Compound & Symmetry & Case & Method & Remark & Result & experimental value \\
\hline
GaAl$_5$P$_6$ & C222, no. 21 & neutral antisite Al on the P sublattice (AlP) (next to 3 Al and 1 Ga), cell size N$_{atoms}$ = 24 & HSE06 hybrid DFT & - & theoretical gap between filled and empty levels 0.000 eV; largest spin moment on one atom 0.000 μB & - \\
Fe2S3 & R-3c & neutral Fe vacancy, 30-atom cell & DFT (PBE) & doubtful & density of states within about 0.4 eV of the Fermi level 0.747 states/eV per atom; spin polarisation near the Fermi level -5.15 %; net spin moment of the cell 1.936 μB; largest spin moment on one atom 1.008 μB & - \\
Na$_3$SbO$_4$ & P-43n, no. 218 & Sn-for-Sb substitution (SnSb), 1-in-4 replacement & DFT (PBEsol) & - & substitution energy 2.20 eV & - \\
Sn2SeS & P4/mmm & - & revPBE & doubtful: the cell and its end members may not have kept one structure & energy of mixing from SnSe and SnS in the Fm-3m structure 16.27 meV/atom & - \\
ordered In$_{0.25}$Ga$_{0.25}$Al$_{0.5}$N(100) & I-4, no. 82 & t$_{film}$ = 11.3 Å & r2SCAN meta-GGA & - & surface energy 2.86 J/m2 & - \\
Sn$_3$PtSe$_8$ & R-3m, no. 166 & - & PET-OMat-S (machine-learned potential) & - & shear modulus (Hill average) 18.65 GPa; Young's modulus (Hill average) 46.53 GPa; elastic constant C11 51.22 GPa; elastic constant C12 16.98 GPa; elastic constant C13 16.92 GPa; elastic constant C33 76.38 GPa & - \\
Zr3Ge3N8 & R3 & neutral Ge vacancy, 28-atom cell & DFT (PBEsol) & - & net spin moment of the cell 2.001 μB; largest spin moment on one atom 0.328 μB & - \\
HfTiO4 & Pc & (010) surface, 5.3 Å film & DFT (PBEsol) & - & ionization energy 8.02 eV & - \\
MgCdSe2 & P63mc & - & DFT (PBE) & - & lattice constant a 4.316 Å; lattice constant c 14.06 Å; density 4.314 g/cm³; mean distance to the nearest neighbour 2.620 Å; shortest distance between two atoms 2.599 Å & - \\
VOF & Pmmn, no. 59 & 2D slab, 1 monolayer & PBE+D3(BJ) & - & theoretical band gap 0.00 eV & - \\
211 MAX phase Zr$_2$AlC & - & neutral antisite Al on the Zr sublattice (AlZr), 32-atom supercell, referenced to the pure elements & DFT (PBEsol) & - & formation energy 2.10 eV & - \\
stishovite (SiO$_2$) & - & (001) face, t$_{film}$ = 4.0 Å & HSE06@PBE & - & theoretical band gap 3.82 eV & bulk SiO2 (P42/mnm): optical gap 8.75 eV (single crystal, 290 K, optical absorption threshold) \\
CsCl-type LiAg(110) & - & t$_{film}$ = 11.1 Å & PW91 & - & density of states within about 0.2 eV of the Fermi level 0.298 states/eV per atom & - \\
AuInSn2 & P4/mmm & (110) surface, 4.8 Å film & r2SCAN meta-GGA & doubtful: it includes the strain energy of another functional's geometry & surface energy 0.35 J/m2 & - \\
Na$_2$PdC$_2$ & P-3m1, no. 164 & Ir-for-Pd substitution (IrPd), 1-in-6 replacement & rSCAN & doubtful & net spin moment of the cell 1 μB; largest spin moment on one atom 0.609 μB & - \\
ZnHg2S2Se & P3m1 & (11-20) surface, 8.3 Å film & DFT (PBE) & - & ionization energy 5.72 eV & - \\